Simulation summary

MACE-MPA-0 (machine-learned potential) gives Zr3MnPd4 in P4/mmm an E_f of -0.57 eV per atom.

MVS gives hexagonal HoFe₃Cu₂ in P6/mmm, hexagonal a calculated band-gap energy of 0.00 eV.

WC gives rhombohedral NiMoCl₆ in R3̄, rhombohedral a net magnetization of 0.00 Bohr magnetons per atom.

PET-MAD-S 1.6 (machine-learned potential) predicts that rhombohedral Cs₃In₃As₂ in R3̄m, rhombohedral has an E_f of -0.26 eV per atom.

GGA-PBEsol gives tetragonal MgAg₅Al₄ in P4/mmm, tetragonal (in the unit cell of MgPd₅Al₄) a mean NN distance of 2.640 Å and an average first-shell bond length around the Ag site of 2.797 Å.

GFN1-xTB (tight binding) gives hexagonal niobium diselenide (NbSe₂) in P6₃/mmc, hexagonal (biaxial ε_∥ = -1%, (0001) plane) a mean atomic volume of 17.1 A^3/atom. Measurements on unstrained NbSe2 (P-6m2) find a volume of 22.24 Å³/atom (diffraction).

rev-vdW-DF2 predicts that B11 TiAg (+1.6% uniaxial strain parallel to [110]) has a N(E) within ~0.2 eV of E_F of 0.505 states/eV per atom.

PBEsol+D3 predicts that KZn2F5 in Immm (remark: doubtful: it includes the strain energy of another functional's geometry) has an E_f of -2.59 eV per atom.

PET-OMat-S (machine-learned potential) predicts that BaSrPbF6 in Imm2 (-2% uniaxial strain along [100]) has a mean atomic volume of 18.3 A^3/atom.

HISS predicts that orthorhombic Zr₃TaAu₈ in Immm, orthorhombic has a N(E) within ~0.4 eV of E_F of 0.337 states/eV per atom.

GGA-PBEsol predicts that hexagonal BaRh₃Cu₂ in P6/mmm, hexagonal has an E_f of 0.01 eV per atom.

MACE-MPA-0 (machine-learned potential) predicts that monoclinic Li₂BaGeSTeSe₂ in Cm, monoclinic has a mean atomic volume of 27.2 A^3/atom.

GGA-PBEsol predicts that trigonal Fe₃Ir₂Ni₅ in P3m1, trigonal (+3% [0001] uniaxial strain, lateral dimensions fixed) has a net magnetization of 1.06 Bohr magnetons per atom.

MACE-MPA-0+D3(BJ) (machine-learned potential) predicts that monoclinic GaBr₂I in C2/m, monoclinic has a wavenumber of the lowest-lying optical phonon at the Brillouin zone centre (negative if imaginary) of 47.56 cm^-1.

r²SCAN predicts that trigonal SnPbMg₂Se₂Te₂ in P3m1, trigonal (biaxial ε_∥ = -3%, (0001) plane) has a photon energy at which the absorption coefficient reaches 10 μm⁻¹ of 2.348 eV, a reflectance at 589 nm of 32.84 %, an optical constant n at 589 nm of 3.682, an extinction coefficient k at 589 nm of 0.081, an optical constant n at 193 nm of 1.729 and an extinction coefficient k at 193 nm of 1.684.

MVS gives HfV2C2 in R-3m (+1.5% uniaxial strain along [11-20]) a N(E) within ~0.2 eV of E_F of 0.400 states/eV per atom.

r2SCAN+rVV10 gives SnReS4 in C2/m a net magnetization of 0.44 Bohr magnetons per atom.

optB86b-vdW predicts that orthorhombic MnSn₆ in Cmcm, orthorhombic (remark: doubtful: it includes the strain energy of another functional's geometry) has an E_f of 0.10 eV per atom.

SevenNet-0 (machine-learned potential) gives tetragonal CaCuOTe in P4/nmm, tetragonal an E_f of -1.22 eV per atom.

GGA-PBEsol predicts that hexagonal Co₆TiSi₄ in P6̄m2, hexagonal has a crystallographic density D_x of 6.843 g/cm³, a mean NN distance of 2.271 Å, a cell parameter a of 6.451 Å, a unit-cell parameter c of 3.460 Å and a mean Ti-site bond distance (CN = 12) of 2.803 Å.

GW (G₀W₀@HSE06) predicts that tetragonal Pb₅S₂SeTe₂ in I4mm, tetragonal (2 GPa) has a calculated band-gap energy of 0.66 eV.

r²SCAN gives orthorhombic Sc₃AlGaN₅ in Imm2, orthorhombic a calculated minimum direct band gap of 1.491 eV.

HSE predicts that monoclinic MgHgZn₂TeSe₃ in Cm, monoclinic (under biaxial strain of +3% in the (001) plane, other dimensions fixed) has a calculated minimum direct band gap of 1.571 eV, an orientationally averaged effective hole mass (harmonic average) of 0.303 m₀, a strain-induced change in total energy of 14.86 meV atom⁻¹ and an average in-plane stress (σ_xx + σ_yy)/2 (tensile > 0) of 2.915 GPa.

GGA-PBEsol predicts that orthorhombic Zr₄In₂AlGa in Cmmm, orthorhombic (biaxial ε_∥ = +1%, (001) plane) has a mean atomic volume of 20.2 A^3/atom.